C1 La1 Si2 W2 (P4/mmm, No. 123), Al_Si, substitution level 1/8 / MS0 (remark: doubtful: it includes the strain energy of another functional's geometry) / energy of substitution 0.2 eV
Bi1 Li1 Sn3 Te5 (R3m, No. 160), (11-20) face, thickness t = 6.6 Å / r2SCAN / electron affinity χ 4.3 eV
T1-Mo5Si3, Sb_Si (next to 8 Mo and 2 Si), substitution level 1/18 / r2SCAN-L (remark: doubtful: it includes the strain energy of another functional's geometry) / energy of substitution 3.1 eV
CuAu-ordered CuAlSe2 (P-4m2, No. 115), Pb_Cu, substitution level 1/8 / vdW-DF2 / computed largest spacing between adjacent energy levels near the Fermi level 1.131 eV / computed HOMO-LUMO gap 0.000 eV [observed: undoped CuAlSe2 (I-42d): band gap = 2.61 eV (diffuse reflectance)]